First-principles data

compound, space group, case, lab value, theory, remark, result
RePt5, Cmmm, -, -, PET-OMat-S (machine-learned potential), -, "modulus of rigidity (Hill average) 87.27 GPa; modulus of elasticity (Hill average) 234.8 GPa; polycrystalline Poisson's ratio ν (Hill average) 0.345; aggregate compressional wave velocity VP 4.215 km/s; speed of sound (shear waves, polycrystal) 2.049 km/s; ΘD (elastic) 275.1 K"
FeMn4Ge3, P4/mmm, -, -, r2SCAN meta-GGA, doubtful; without LO-TO splitting, highest-frequency Γ mode without LO–TO splitting 241 cm⁻¹
Zn2PtAg, P4/mmm, -, -, SevenNet-l3i5 (machine-learned potential), -, lowest zone-center optical phonon frequency (negative if imaginary) -27.96 cm⁻¹
Cs4Zn4As3P, Imm2, -, -, DFT (PBEsol), -, "aggregate compressional wave velocity VP 3.622 km/s; speed of sound (shear waves, polycrystal) 2.158 km/s; ΘD (elastic) 231.0 K"
D019 MoRh3, -, -, -, HSE06 hybrid DFT, -, average DOS within approximately ±0.2 eV of the Fermi level 0.622 states/eV per atom
NbNi8, I4/mmm, -, -, DFT (PBEsol), -, volume per atom 11.0 Å3/atom
SrPbBr3Cl, Pmm2, -, -, r2SCAN meta-GGA, -, mean bond length at the Br site for 4-fold coordination 3.176 Å
AcAgOTe, P4/nmm, -, -, MS2, -, volume per atom 22.9 Å3/atom
HfRhNiCu, Pmmm, -, -, DFT-LDA, -, formation energy per atom -0.59 eV per atom
ordered ZnSnAs1.5Sb0.5, C2, -, -, DFT (PBEsol), -, bulk modulus B0 57 GPa
Sr4GeSeI2, P2/m, cell parameters taken from Sr4GeTeI2, -, DFT (PBEsol), -, lowest zone-center optical phonon frequency (negative if imaginary) 39.49 cm⁻¹
BiTeF, P63mc, +1% biaxial strain in the (0001) plane, -, r2SCAN+D3(BJ)-ATM, -, ⟨ε∞⟩ 8.163; long-wavelength refractive index n∞ averaged over polarisation directions 2.857
Sn3P4, P-43m, -, -, DFT-LDA, -, conduction-band effective mass 0.33 m₀
MnCo, Pmma, at 4 GPa, -, r2SCAN meta-GGA, -, volume per atom 9.9 Å3/atom
Au2AsPS8, C2, -, -, r2SCAN meta-GGA, doubtful, static εr 9.4
plattnerite (PbO2), -, -1.5% strain applied along the [100] axis, unstrained PbO2 (P42/mnm): highest zone-centre phonon 653 cm⁻¹ (Raman), DFT-LDA, "doubtful: the cells may differ in a second way, such as a distortion that only some of them made, so their differences needn't come from the stated change; without LO-TO splitting", highest-frequency Γ mode without LO–TO splitting 662 cm⁻¹
LuTl2InCl6, R3, -, -, AM05, -, volume per atom 33.4 Å3/atom
HfTa2WO10, P4mm, +1.8% shear deformation between [110] and [001], -, HSE06 hybrid DFT, -, theoretical min. direct gap 3.287 eV; strain-induced change in total energy 0.333 meV atom⁻¹; shear stress σs 0.414 GPa
Tl4Pt2S2TeSe, Cm, -, -, PET-OMAD-S (machine-learned potential), -, formation energy per atom -0.32 eV per atom
ordered Hf0.8Zr0.2S1.8Te0.2, P3m1, "uniaxial strain ∥ [11-20]: +3%, transverse dimensions constant", -, r2SCAN+D3(BJ), -, average DOS within approximately ±0.4 eV of the Fermi level 0.190 states/eV per atom; strain-induced change in total energy 8.409 meV atom⁻¹; axial stress under uniaxial loading (tensile positive) 3.848 GPa
Ca2La2Rh, P4/mmm, -, -, HSE06 hybrid DFT, -, average DOS within approximately ±0.2 eV of the Fermi level 0.753 states/eV per atom
Cd4Zn2Se5Te, P3m1, at 0.5 GPa, -, HISS+SOC, -, theoretical min. direct gap 0.779 eV
CaMgSe2, Cmcm, cell parameters taken from CaMgS2, -, DD-RSH-CAM, -, theoretical band gap 3.70 eV
CoNi4Al5, P4/mmm, -, -, DFT (PBEsol), -, formation energy per atom -0.66 eV per atom
In3N2P, P3m1, +3% uniaxial strain along [11-20], -, r2SCAN meta-GGA, -, mean strain normal to the load axis -0.922 %
Na2SnF6, P-31m, -, -, DFT (PBEsol), -, "second-order elastic constant C33 67.91 GPa; second-order elastic constant C44 31.98 GPa; polycrystalline Poisson's ratio ν (Hill average) 0.274; aggregate compressional wave velocity VP 4.410 km/s; speed of sound (shear waves, polycrystal) 2.459 km/s; ΘD (elastic) 339.8 K"
W2AuPd3, Pmm2, -, -, PET-MAD-S 1.6 (machine-learned potential), -, volume per atom 15.3 Å3/atom
ordered LiZnAs0.5P0.5, Cm, "uniaxial strain ∥ [100]: +2.4%, transverse dimensions constant", -, r2SCAN meta-GGA, -, static εr 21.0
Ca3ZnO4, Cmmm, -, -, DFT-LDA, -, volume per atom 12.1 Å3/atom
Ti3SO5, P31m, -, -, r2SCAN+D3(BJ), -, formation energy per atom -2.89 eV per atom
ordered Sr2Sb0.5As0.5, Cmcm, -, -, DFT-LDA, -, volume per atom 32.3 Å3/atom
La6Sb3Se2S, C2/m, -, -, DFT (PBEsol), -, average DOS within approximately ±0.4 eV of the Fermi level 0.458 states/eV per atom; modulus of rigidity (Hill average) 35.26 GPa; modulus of elasticity (Hill average) 89.87 GPa; highest phonon frequency at q = 0 for the cell used in the calculation 199.1 cm⁻¹; La2SbSe–La2SbS mixing energy (P4/mmm endmembers as reference) -1.111 meV atom⁻¹; polycrystalline Poisson's ratio ν (Hill average) 0.274